{"compound": "Si", "system": "on the r2SCAN structure", "method": "G0W0@PBE", "theoretical minimum direct energy gap [eV]": 3.27, "experimental value": "smallest direct gap 3.45 eV (diamond, single crystal, onset of direct transitions)"}
{"compound": "orthorhombic SrPbO3", "space_group": "Pnma, No. 62", "method": "DFT-PBE", "formation energy from the elements [eV/atom]": -1.71, "experimental value": "formation enthalpy -949.4 kJ/mol (powder, 298.15 K, isoperibol solution calorimetry in 6M HCl)"}
{"compound": "BaGd2ZnO5", "space_group": "Pnma", "method": "r2SCANh", "theoretical minimum direct energy gap [eV]": 4.36}
{"compound": "LaOBr", "space_group": "P4/nmm", "method": "vdW-DF2", "a-axis lattice constant [Å]": 4.221, "lattice parameter c [Å]": 7.993, "experimental value": "a = 4.159 Å (PbFCl type)"}
{"compound": "B2 CsCl", "method": "PBE+D3", "elastic stiffness constant C33 [GPa]": 35.4, "elastic stiffness constant C44 [GPa]": 7.7, "elastic stiffness constant C66 [GPa]": 7.7, "experimental value": "C44 8 GPa (single crystal, 293 K, ultrasonic)"}
{"compound": "orthorhombic ZnSiN2", "method": "RPBE", "cell volume per atom [Å³ per atom]": 10.8}
{"compound": "FeB-type MnB", "space_group": "Pnma", "method": "SCAN", "local spin moment on Mn [μ_B]": 2.12}
{"compound": "InNbO4", "space_group": "P2/c", "method": "MS2", "cell volume per atom [Å³ per atom]": 12.1, "experimental value": "volume 11.96 Å³/atom (diffraction)"}
{"compound": "AlAs", "system": "on the r2SCAN structure", "method": "an optimally tuned hybrid with spin-orbit coupling", "theoretical energy band gap [eV]": 2.28, "experimental value": "band gap 2.15 eV (300 K)"}
{"compound": "Th3P4-type Hf3N4", "method": "revPBE", "elastic stiffness constant C33 [GPa]": 344, "elastic stiffness constant C44 [GPa]": 91.4, "elastic stiffness constant C66 [GPa]": 91.4}
{"compound": "LiSrAlF6", "space_group": "P-31c, No. 163", "method": "DFT-HSE06", "aggregate shear modulus [GPa]": 31.6, "polycrystalline elastic modulus E [GPa]": 81.2, "isotropic Poisson ratio ν": 0.284, "elastic stiffness constant C11 [GPa]": 102, "elastic stiffness constant C12 [GPa]": 37.9, "elastic stiffness constant C13 [GPa]": 45.4, "experimental value": "Young's modulus 109 GPa (trigonal, 300 K)"}
{"compound": "rock-salt PdH", "method": "PBE0", "elastic stiffness constant C44 [GPa]": 68.5, "elastic stiffness constant C66 [GPa]": 68.5}
{"compound": "orthorhombic perovskite SmScO3", "method": "DFT-PBE", "K0 [GPa]": 161}
{"compound": "B2 RuAl", "space_group": "Pm-3m", "method": "DFT (LDA)", "a-axis lattice constant [Å]": 2.954, "experimental value": "a = 2.992 Å (quoted from Fleischer et al.)"}
{"compound": "RbTiO(PO4)", "space_group": "Pna21, No. 33", "method": "DFT-HSE06", "a-axis lattice constant [Å]": 12.990, "lattice parameter b [Å]": 6.524, "lattice parameter c [Å]": 10.548, "experimental value": "a = 12.995, b = 6.518, c = 10.582 Å (diffraction, on the paper's own axes)"}
{"compound": "L12 LuPt3", "method": "r2SCAN+rVV10", "cohesive energy (Ec) [eV/atom]": 6.86}
{"compound": "cubic BaZrO3", "space_group": "Pm-3m, No. 221", "system": "on the r2SCAN structure", "method": "DFT-HSE06", "theoretical energy band gap [eV]": 4.69, "experimental value": "band gap 5.3 eV (cubic perovskite)"}
{"compound": "CuAs2O4", "space_group": "P42/mbc, No. 135", "method": "rev-vdW-DF2", "a-axis lattice constant [Å]": 8.693, "lattice parameter c [Å]": 5.601, "experimental value": "a = 8.59, c = 5.56 Å (diffraction)"}
{"compound": "monoclinic GeP", "space_group": "C2/m, No. 12", "method": "DFT-PBEsol", "formation energy from the elements [eV/atom]": -0.02, "experimental value": "formation enthalpy -21 kJ/mol, or -0.109 eV/atom (298.15 K)"}
{"compound": "Ni3P", "space_group": "I-4", "method": "vdW-DF-cx", "a-axis lattice constant [Å]": 8.871, "lattice parameter c [Å]": 4.337, "experimental value": "a = 8.954, c = 4.386 Å (tI32)"}
{"compound": "Cs2Ag2TiS4", "space_group": "P42/mcm", "method": "r2SCAN0", "theoretical energy band gap [eV]": 3.32, "experimental value": "band gap 2.44 eV (optical absorption)"}
{"compound": "D022 TiAl3", "method": "PBE0", "cell volume per atom [Å³ per atom]": 15.6}
{"compound": "CdI2-type MnI2", "method": "LAK", "theoretical minimum direct energy gap [eV]": 2.85, "experimental value": "MnI2 (P-3m1): band gap 4.4 eV (film, 1 layer, scanning tunnelling microscopy and spectroscopy)"}
{"compound": "fluorite ThO2", "method": "BEEF-vdW", "elastic stiffness constant C33 [GPa]": 342, "elastic stiffness constant C44 [GPa]": 64.7, "elastic stiffness constant C66 [GPa]": 64.7, "experimental value": "C44 79.7 GPa (cubic, single crystal, 298 K)"}